Computed values

orthorhombic ZrTiPbO2 (Cmcm) by TM (remark: doubtful) → ΔEf -2.02 eV/atom
monoclinic Sr6Sb2AsBr3 (C2/m) by DFT-PBEsol → bulk modulus 26 GPa
zinc-blende CdTe (F-43m) by Stillinger-Weber (force field) → V/N 34.4 Å³/atom; vs experiment: volume = 34.01 Å³/atom (diffraction)
monoclinic HgAlGaSe2 (C2/m) by mTASK (remark: doubtful) → electron effective mass 0.40 m_e
tetragonal Ti3MoCuNi (I4/mmm), +1% biaxial strain in the (110) plane by CHGNet 0.3.0 (machine-learned potential) → lowest zone-center optical phonon frequency (negative if imaginary) -28.90 cm^-1
rhombohedral ordered Cd0.8Hg0.2Te (R3m), +3% shear strain between [11-20] and [0001] by Stillinger-Weber (force field) → lowest zone-center optical phonon frequency (negative if imaginary) 26.53 cm^-1
D022 NbAl3 (I4/mmm) by DFT-r2SCAN (remark: doubtful) → Drude ħω_p (ab-plane component) 1.607 eV, ρ0λ along c 71.61 10⁻¹⁶ Ω m²
tetragonal BSi2As (I-42d), -1.5% biaxial strain in the (001) plane by DFT-PBEsol → lowest zone-center optical phonon frequency (negative if imaginary) 142.2 cm^-1